DFT results

With HSE06@PBE, we obtain for a freestanding sheet of ordered GaTe0.5Se0.5 (P3m1) (4 ML) a calculated direct gap E_g,dir of 1.224 eV. When GaTe0.5Se0.5 (alloy, monoclinic, C2/m) is measured, the band gap is 1.8 eV (nanostructure, photoluminescence). With DFT-PBE, we obtain for a freestanding sheet of 1T-platinum(IV) selenide (1-layer) a calculated direct gap E_g,dir of 1.607 eV. Calculations on the (11-20) surface of CdZnSSe (P3m1) (8.2 Å film) with DFT-PBE yield a calculated direct gap E_g,dir of 1.802 eV. When Cd0.5Zn0.5S0.5Se0.5 (wurtzite, P63mc) is measured, the band gap is 2.45 eV (film, 300 K, optical transmission). Calculations on a sheet of 1T-HfSe2 (P-3m1) (1 layer) with PBE0@PBE yield a calculated direct gap E_g,dir of 3.113 eV. In experiments on bulk HfSe2 (1T, P-3m1), the smallest direct gap is 2.02 eV (reflectivity). With DFT-HSE06, we obtain for SrCaPCl (P4/mmm) a calculated direct gap E_g,dir of 0.912 eV. With PBEsol+D3, we obtain for the LiInF4(010) surface (Pbcn) (t_film = 17.6 Å) a calculated direct gap E_g,dir of 3.074 eV. Calculations on the quartz-type germanium(IV) oxide(0001) surface (t_film = 9.5 Å) with PBE0@PBE yield a calculated direct gap E_g,dir of 6.266 eV. Measurements on bulk GeO2 (hexagonal, quartz type, P3121) find a band gap of 6.6 eV. With DFT-PBE, we obtain for the SbPbAsO6(11-20) surface (P312) (t_film = 7.8 Å) a calculated direct gap E_g,dir of 2.452 eV.